Computed values

- NiAs-type SnCu, +0.75% uniaxial strain along [0001]: DFT-PBE volume 19 Å³/atom [expt.: unstrained SnCu (P63/mmc): volume = 19.33 Å³/atom (diffraction)]
- Cr₃GaB₄ in No. 47, +3.6% biaxial strain in the (001) plane, other dimensions held: PBE+rVV10L density of states within about 0.2 eV of the Fermi level 0.623 states/eV per atom, energy relative to the unstrained cell 39.65 meV/atom, mean in-plane stress, positive in tension 18.72 GPa
- NaNO2 in Imm2, +2% uniaxial strain along [010], other dimensions held: PBEsol+D3 computed smallest direct gap 2.490 eV [expt.: unstrained NaNO2 (Imm2): optical gap = 3.14 eV (single crystal, 298 K, approximate, optical absorption edge)]
- In₃B₂P₂As₃ in No. 160: MACE-MPA-0 (machine-learned potential) bulk modulus 69 GPa
- ScAlN₂ in No. 156: mBJ computed smallest direct gap 4.143 eV
- YFe₄Al₈ in No. 139, -0.8% biaxial strain in the (001) plane: DFT-PBEsol volume 14 Å³/atom
- H2SO3 in P1, on the lattice of H2SeO3: rev-vdW-DF2 (remark: doubtful) hole mass (harmonic mean over directions) 4.095 m_e
- Li₅SbO₅ in No. 12, +3% uniaxial strain along [001], other dimensions held: GLLB-SC electron effective mass 0.62 m_e
- GaTaC₂ in No. 186: DFT-PBEsol electron effective mass 0.57 m_e
- HfTaTi2Si4 in Pmmm: DFT-PBEsol density 7.699 g/cm³, mean distance to the nearest neighbour 2.594 Å, lattice constant a 3.642 Å, lattice constant b 4.462 Å, lattice constant c 7.532 Å, mean distance from the Ta site to its 12 nearest neighbours 2.839 Å
- BaYAgCuO5 in P4mm, -0.5% biaxial strain in the (001) plane: DFT-PBE computed band gap 0.0 eV
- MoS2, sheet: DFT-PBEsol ionization potential 6.0 eV
- Zr₂S₃Se in No. 156: GFN1-xTB (tight binding) (remark: doubtful: it relaxed to a cell whose proportions differ from the given one's by over 8%) shear modulus (Hill average) 17.49 GPa, Young's modulus (Hill average) 47.16 GPa, elastic constant C11 109.7 GPa, elastic constant C12 51.14 GPa, elastic constant C13 23.30 GPa
- GeSi₂O₆ in No. 5: HSE06@PBE computed smallest direct gap 6.479 eV
- galena (PbS) in Fm-3m: r²SCAN+rVV10 shear modulus (Hill average) 33.14 GPa, Young's modulus (Hill average) 84.08 GPa, Poisson's ratio (Hill average) 0.269 [expt.: shear modulus = 31.9 GPa (295 K, Voigt-Reuss-Hill average of measured elastic constants), Young's modulus = 84 GPa (cubic, polycrystal, 293 K), Poisson's ratio = 0.28 (rock salt, ultrasonic sound velocity)]
- NaLi₂F₃ in No. 139, +2% uniaxial strain along [001]: DFT-PBE electron effective mass 0.72 m_e